First-principles data

α-WCl6 / optB88-vdW / mean atomic volume: 25.4 Å³ per atom [experimental value: volume = 25.50 Å³/atom (diffraction)]
Mg2Pb [Fm-3m] / MACE-MPA-0 (a learned potential that was trained on PBE), at its own relaxed structure and not DFT's / E_f: -0.05 eV/atom [experimental value: formation enthalpy = -52.7 kJ/mol (fluorite, 298 K)]
Ba6BiB3S12 [P21/c] / B3LYP (remark: it relaxed far from the starting structure) / mean atomic volume: 27.9 Å³ per atom [experimental value: volume = 25.68 Å³/atom (293 K, diffraction)]
ReCl3 [R-3m] / r²SCAN+D4 / mean atomic volume: 26.1 Å³ per atom [experimental value: volume = 26.13 Å³/atom (diffraction)]
orthorhombic LaInO3 [Pnma] / r²SCANh / mean atomic volume: 14.0 Å³ per atom [experimental value: volume = 13.97 Å³/atom (295 K, diffraction)]
CsGdHgSe3 [Cmcm] / r²SCAN+D4 (remark: in its own antiferromagnetic order) / total magnetic moment per atom: 0.00 μB per atom
K2AgIn3Se6 [C2/c] / MS2 / lattice constant a: 11.743 angstrom / b: 11.736 angstrom / c-axis lattice parameter: 21.438 angstrom / unit cell parameter beta: 98.23 deg
ReB4 [P63/mmc] / DFT (PBE) / elastic constant C33: 1006 GPa / elastic constant C44: 174 GPa / elastic constant C66: 222 GPa
cubic Hf3N4 [I-43d] / PBE0 / E_f: -1.66 eV/atom
K2AgVS4 [Fddd], structure from r2SCAN with the rVV10 vdW correction / DD-r²SCANH with spin-orbit coupling / computed smallest valence-to-conduction band separation at the same k-point: 3.06 eV
cubic KMnF3 / revTPSS / elastic constant C33: 114 GPa / elastic constant C44: 23.8 GPa / elastic constant C66: 23.8 GPa [experimental value: C44 = 25.6 GPa (cubic, single crystal, Brillouin scattering)]
B2 HfRu [Pm-3m] / MACE-MPA-0 (a learned potential that was trained on PBE), at its own relaxed structure and not DFT's / mean atomic volume: 17.1 Å³ per atom [experimental value: volume = 16.77 Å³/atom (diffraction)]